| compound | symmetry | case | lab value | theory | volume [Å3/atom] |
|---|---|---|---|---|---|
| Pd4SiGe | P-6m2, No. 187 | - | - | MACE-MPA-0 (machine-learned potential) | 14.9 |
| TiW | Pm-3m, No. 221 | - | - | SevenNet-l3i5 (machine-learned potential) | 15.9 |
| YScGa2O6 | R3 | - | - | MACE-MPA-0 (machine-learned potential) | 11.7 |
| C15 HfZn2 | Fd-3m | - | volume 16.34 Å³/atom (diffraction) | r2SCAN | 16.1 |
| RuBr3 (ruthenium(III) bromide) | P63/mcm, No. 193 | ε_biax = +2.4% in the (0001) plane | unstrained RuBr3 (P63/mcm): volume 26.69 Å³/atom (293 K, diffraction) | LDA | 24.1 |
| cubic SrTiO3 | Pm-3m | +0.5% uniaxial strain along [001] | unstrained SrTiO3 (Pm-3m): volume 11.91 Å³/atom (diffraction) | PBE | 12.3 |
| Hg2SSe | R3m | - | - | Stillinger-Weber (force field) | 26.6 |
| VMoN2 | P3m1, No. 156 | - | - | PBE | 9.4 |
| CaVSi | P4/nmm, No. 129 | - | - | MACE-MPA-0 (machine-learned potential) | 21.1 |
| SrMgCl4 | P4/mmm, No. 123 | - | - | PET-OMat-S (machine-learned potential) | 25.2 |
| W | Fm-3m | - | W (Im-3m): volume 15.85 Å³/atom (diffraction) | PBEsol | 16.0 |
| orthorhombic lanthanum scandate | Pnma, No. 62 | - | volume 13.31 Å³/atom (diffraction) | PBEsol | 13.1 |
| 1T-LiTiSe2 | - | - | - | MACE-MPA-0 (machine-learned potential) | 18.6 |
| MgTe (magnesium telluride) | Fm-3m, No. 225 | - | MgTe (P63mc): volume 33.00 Å³/atom (diffraction) | MACE-MPA-0 (machine-learned potential) | 26.8 |
| Hf7CN6 | R-3m, No. 166 | ε_biax = +1% in the (0001) plane | - | PET-OMat-S (machine-learned potential) | 11.9 |
| Li6NiPb2 | P-62m, No. 189 | - | - | PBEsol | 18.0 |